Calculated properties

1. MnPtZn (space group P-62m): r2SCAN volume 14.8 Å³/atom
2. KSrOsO4 (space group I4mm): r2SCAN volume 13.9 Å³/atom
3. Ni-Au compound Ni8Au (space group No. 139): r2SCAN volume 11.3 Å³/atom
4. LaVOTe2 (space group No. 12): r2SCAN volume 23.1 Å³/atom
5. ThCr2Si2-type KNi2Se2: r2SCAN volume 20.2 Å³/atom [expt.: volume 20.49 Å³/atom (300 K, diffraction)]
6. Ti3PdZn4 (space group P4/mmm): r2SCAN volume 15.0 Å³/atom
7. Ba-Pt-Ga compound BaPt6Ga12 (space group No. 166): r2SCAN volume 17.5 Å³/atom
8. TlMo3O8 (space group C2/m): r²SCAN+U volume 18.3 Å³/atom
9. Mn2FeZnC (manganese iron zinc carbide) (space group No. 123): r2SCAN volume 11.9 Å³/atom
10. Ca-Au-Zn compound Ca3Au4Zn4 (space group No. 71): r2SCAN volume 20.4 Å³/atom
11. C14H19N3O3 (space group No. 2): r²SCAN+rVV10 volume 8.6 Å³/atom
12. FeCl4 (iron chloride) (space group No. 65): r²SCAN+U+rVV10 volume 22.7 Å³/atom
13. URhSi (uranium rhodium silicide) (space group No. 62): r2SCAN volume 18.1 Å³/atom
14. NiPd5Se8 (nickel palladium selenide) (space group No. 216): r2SCAN volume 20.3 Å³/atom
15. Pd3Pt3Zn (space group P63/m): r2SCAN volume 14.9 Å³/atom
16. ScMgGa (space group P63/mmc): r2SCAN volume 19.2 Å³/atom
17. Sm-Rh-In compound SmRhIn (space group No. 189): r2SCAN volume 21.8 Å³/atom [expt.: volume 21.57 Å³/atom (diffraction)]
18. Sc-Zr-Co compound ScZr2Co3 (space group No. 164): r2SCAN volume 16.2 Å³/atom
19. Sc4MgGe4 (scandium magnesium germanide) (space group No. 62): r2SCAN volume 19.2 Å³/atom
20. BaAcFeO4 (barium actinium iron oxide) (space group No. 107): r²SCAN+U volume 15.0 Å³/atom
21. Mn-Cu-Al compound Mn2CuAl3 (space group No. 123): r2SCAN volume 13.5 Å³/atom
22. Pd8InGe2 (palladium indium germanide) (space group No. 71): r2SCAN volume 15.6 Å³/atom
23. ZnHfN2 (zinc hafnium nitride) (space group No. 156): r2SCAN volume 12.1 Å³/atom
24. La3RhAu (space group Cmcm): r2SCAN volume 30.1 Å³/atom